First-principles data

GGA-PBEsol gives orthorhombic GaAlAsSb (Pmm2, orthorhombic) a bulk modulus B of 60 GPa.
GGA-PBE gives rock-salt YSb (Fm-3m) a bulk modulus B of 60 GPa. When it is measured, the bulk modulus is 66 GPa (NaCl type).
SevenNet-l3i5 (machine-learned potential) predicts that cubic boron phosphide has a bulk modulus B of 138 GPa. In the lab, it shows a bulk modulus of 174 GPa (zinc blende, powder, 300 K, XRD in diamond anvil cell).
EAM (force field) gives trigonal WMoAl₁₀ (P312, trigonal) a bulk modulus B of 69 GPa.
PET-MAD-S 1.6 (machine-learned potential) predicts that alpha-cristobalite-like CO2 (P41212) has a bulk modulus B of 142 GPa. Experimentally, CO2 (Pa-3) has a bulk modulus of 6.35 GPa (150 K, adiabatic).
PET-OMat-S (machine-learned potential) gives orthorhombic Hf₂NiCu (Amm2, orthorhombic) a bulk modulus B of 136 GPa.
PET-MAD-S 1.6 (machine-learned potential) gives triclinic Ta₂NbWSe₈ (P1̄, triclinic) a bulk modulus B of 71 GPa.
PBE+D3(BJ) gives trigonal Te (P3221) a bulk modulus B of 36 GPa. Experiment gives it a bulk modulus of 23.02 GPa (hexagonal).
SevenNet-0 (machine-learned potential) predicts that NiZnInAs (P3m1) has a bulk modulus B of 82 GPa.
GGA-PBE gives tetragonal CoAl₂ (I4/mmm, tetragonal) a bulk modulus B of 142 GPa.
MEAM (force field) predicts that cubic iron (Fe) (Fm3̄m, cubic) has a bulk modulus B of 172 GPa. As measured, Fe (α, bcc, Im-3m) has a bulk modulus of 173 GPa (single crystal, 298 K, derived from measured single-crystal elastic constants).
PET-OMAD-S (machine-learned potential) predicts that orthorhombic Ti₃MoN₂ (Imm2, orthorhombic) has a bulk modulus B of 195 GPa.
GGA-PBEsol gives NaCl-type scandium bismuthide a bulk modulus B of 66 GPa.
PET-OMat-S (machine-learned potential) predicts that orthorhombic HfV₃O₈ (Immm, orthorhombic) has a bulk modulus B of 217 GPa.
GGA-PBEsol predicts that rocksalt niobium monocarbide has a bulk modulus B of 321 GPa. In the lab, it shows a bulk modulus of 300 GPa (ultrasonic).
GGA-PBEsol predicts that tetragonal InGa₂P₃ (I4̄m2, tetragonal) (fixed InGa₂As₃ cell) has a bulk modulus B of 43 GPa.